DFT results

According to DFT (PBEsol), w-BN (space group P63mc) (remark: without LO-TO splitting) has a top zone-centre optical mode of 1117 cm^-1. In the lab, BN (hexagonal, AA' stacking, P63/mmc) shows a highest zone-centre phonon of 1367 cm⁻¹ (infrared spectroscopy). At the DFT-LDA level, GaP shows a volume per atom of 19.7 A^3/atom. As measured, it has a volume of 20.24 Å³/atom (diffraction). At the DFT (PBEsol) level, Li2MnCoP2 (space group P-4m2) (under biaxial strain of +0.5% in the (001) plane) shows a volume per atom of 13.3 A^3/atom. At the CHGNet 0.3.0 (machine-learned potential) level, spinel ZnCr2S4 (space group Fd-3m) (under biaxial strain of -2.4% in the (001) plane) shows a volume per atom of 17.6 A^3/atom. When unstrained ZnCr2S4 (Fd-3m) is measured, the volume is 17.72 Å³/atom (diffraction). At the DFT (PBE) level, AlTaO4 (space group Cmc21) shows a volume per atom of 12.3 A^3/atom. Measurements on AlTaO4 (C2/m) find a volume of 11.73 Å³/atom (diffraction). At the DFT (PBE) level, ReCoP (space group Pnma) shows a volume per atom of 11.9 A^3/atom. According to rev-vdW-DF2, Pt2GaBi (space group Pmmn) (under biaxial strain of -3% in the (001) plane) (remark: doubtful: the cell isn't fully relaxed) has a D(E) averaged from about 0.2 eV below to about 0.2 eV above EF of 0.403 states/eV per atom, an energy difference ΔE with respect to the unstrained lattice of 13.35 meV per atom and an average in-plane stress (σxx + σyy)/2 (tensile > 0) of -3.789 GPa. At the r2SCAN+D3(BJ) level, GaAlB2N4 (space group Cm) (under biaxial strain of -3% in the (100) plane) shows an electron effective mass of 0.61 m₀.